First-principles data

Calculations on SnMg2SiO6 (space group R3, rhombohedral) with PBEsol+D3(BJ) (remark: doubtful: it includes the strain energy of another functional's geometry) yield an energy of mixing from MgSiO3 and MgSnO3 in the R-3 structure of 27.35 meV/atom.
Calculations on Ag2PtSc (space group P4/mmm, tetragonal) (at 10 GPa) with GGA-PBEsol (remark: without LO-TO splitting) yield a top optical phonon of 240 cm⁻¹.
Calculations on ordered InSb0.75P0.25 (space group Cm, monoclinic) with HSE yield a volume of 32 Å³ per atom.
With GGA-PBEsol, we obtain for NbTiSi3C5 (space group P3m1, trigonal) a volume of 12 Å³ per atom.
Calculations on CuSr2O3 (space group Immm, orthorhombic) (+1.2% biaxial strain in the (001) plane) with HSE yield a volume of 15 Å³ per atom. In the lab, unstrained CuSr2O3 (Immm) shows a volume of 14.54 Å³/atom (diffraction).
Calculations on Al2Y3La3C2 (space group Fmmm, orthorhombic) with GGA-PBEsol yield an energy of formation of -0.3 eV per atom.
With GGA-PBEsol, we obtain for Ru2DyP2 (space group I4/mmm, tetragonal) a lowest optical phonon at the zone centre (negative if imaginary) of 115.6 cm⁻¹.
Calculations on IrLaCa2Ba (space group P4/mmm, tetragonal) with optB88-vdW yield a volume of 36 Å³ per atom.
Calculations on SnPdLa2 (space group P4/mmm, tetragonal) with GGA-PBEsol yield a volume of 26 Å³ per atom.
Calculations on MnLiCsTe2 (space group I-4m2, tetragonal) with PBEsol+SOC (remark: not the ground state) yield a largest spin moment on one atom of 4.240 μB and a largest orbital moment on one atom, in size of 0.037 μB.
Calculations on Al2GaScN4 (space group P-42m, tetragonal) (-1.5% uniaxial strain along [001]) with PBEsol on HSE06 bands + SOC yield an electron mobility at 300 K (mean over directions) of 379.5 cm²/(V s), an electron mobility at 300 K (along the stress) of 364.8 cm²/(V s) and an electron mobility at 300 K (across the stress, on average) of 386.9 cm²/(V s).
With DFT-LDA, we obtain for Co4NiTa (space group F-43m, cubic) a net moment of 0.6 μB per atom.
With DFT-LDA, we obtain for Mn2AlGe (space group I4mm) a volume of 13 Å³ per atom.
With HSE, we obtain for CaAl2B2O7 (space group R32) (at 8 GPa) a theoretical band gap of 6.7 eV.
With GGA-PBEsol, we obtain for GaZnLa (space group Ima2, orthorhombic) (on the lattice of LaZnAl) a resistivity at 300 K of 61 μΩ cm.
Calculations on TiAs2O6F2 (space group P-3m1, trigonal) with rVV10 (remark: doubtful) yield a mean electron mass of 0.81 electron masses.
Calculations on ceria (CeO2) (+1.5% uniaxial strain along [001]) with HSE yield a theoretical band gap of 3.5 eV. Experimentally, unstrained CeO2 (fluorite, Fm-3m) has a band gap of 3.23 eV (diffuse reflectance).
With r2SCAN+rVV10, we obtain for RuOF (space group P3m1, trigonal) a lowest optical phonon at the zone centre (negative if imaginary) of 347.5 cm⁻¹.
Calculations on CdHgZn6Te8 (space group P3m1) with DD-r2SCANH yield a theoretical band gap of 1.5 eV.
Calculations on Hf2TaTi3N6 (space group R32) with r²SCAN yield a density of 10.18 g/cm³, a mean distance to the nearest neighbour of 2.164 Å, a lattice constant a of 5.227 Å, a lattice constant c of 15.84 Å and a mean distance from the Ti site to its 6 nearest neighbours of 2.161 Å.
With r2SCAN+D3(BJ), we obtain for FeS (space group P4/nmm, tetragonal) a lattice constant a of 3.552 Å, a lattice constant c of 4.989 Å, a density of 4.638 g/cm³, a mean distance to the nearest neighbour of 2.144 Å and a mean distance from Fe to its 4 nearest neighbours of 2.144 Å. In experiments on FeS (P4/nmm), a = 3.682, c = 5.03 Å (powder X-ray diffraction) and the density is 4.3 g/cm³ (mackinawite, natural mineral, minor Ni, calculated from X-ray cell).
Calculations on Ge2SSeTe2 (space group C2, monoclinic) with r²SCAN yield a mean electron mass of 0.24 electron masses.
With r²SCAN, we obtain for BaTiSe3 (space group P4mm) a density of states within about 0.2 eV of the Fermi level of 0.135 states/eV per atom.
With GGA-PBEsol, we obtain for FeCd2Ag (space group P4/mmm) (+1% biaxial strain in the (001) plane) (remark: without LO-TO splitting) a top optical phonon of 203 cm⁻¹.